DFT results

1. K4Na3LiS2Se2 in Fmm2: PET-OMAD-S (machine-learned potential) G_VRH 13.31 GPa, Young's modulus (Voigt–Reuss–Hill average) 33.49 GPa, highest Γ-point phonon frequency of the simulation cell 306.2 1/cm, energy relative to the composition-weighted average of K2Li2SSe and K2Na2SSe in their P4mm forms 12.25 meV atom⁻¹, VRH Poisson's ratio 0.258, vL (polycrystal) 4.099 km/s
2. TiIrHgAl in F-43m, No. 216: BLYP volume per atom 17 Å³/atom
3. Zr2PdGe in P4/mmm: N12 volume per atom 18 Å³/atom
4. Mg4TaNbN6 in Cm: DD-r2SCANH computed E_gap 4.6 eV
5. La3Al in I4/mmm: DFT (r2SCAN) volume per atom 31 Å³/atom
6. Hf2ZrS6 in Cm, No. 8, +1% axial strain in the [100] direction: hybrid DFT (HSE06) computed E_gap 1.8 eV
7. MgCu2SiS4 in Pmn21, -2.4% biaxial strain in the (010) plane: sX-LDA computed E_gap 3.1 eV; vs experimental value: unstrained MgCu2SiS4 (orthorhombic, Pmn21): band gap 3.2 eV
8. HfZrNiSi3 in Amm2, No. 38: MACE-MPA-0 (machine-learned potential) formation energy per atom -0.5 eV/atom
9. Nb4CN3 in P2/m, No. 10: hybrid DFT (HSE06) DOS within ~0.2 eV of EF 0.271 states/eV per atom
10. VGaF6 in R-3, No. 148: DFT (r2SCAN) lowest optical phonon frequency at Γ (imaginary shown as negative) 137.0 1/cm
11. MgCd4Te2S3 in Cm, No. 8: DFT-PBEsol computed E_gap 0.7 eV
12. BaPtCu in P-6m2, No. 187: DFT-PBEsol in-plane ρ0 × λ (⊥ c) 14.52 10⁻¹⁶ Ω m², c-axis resistivity–mean free path product 50.24 10⁻¹⁶ Ω m²
13. CuRh2Zn in I-4m2, No. 119: hybrid DFT (HSE06) volume per atom 13 Å³/atom
14. Ca3WO6 in C2/m: N12-SX computed direct band gap 4.829 eV
15. MgCdZn2Te4 in R3m, No. 160: r2SCAN+D3(BJ)-ATM εs 10
16. CaO in P6_3/mmc, No. 194: DFT-PBEsol (remark: without LO-TO splitting) highest optical phonon frequency at Γ 381 1/cm; vs experimental value: CaO (Fm-3m): highest zone-centre phonon 295 cm⁻¹ (infrared dielectric response)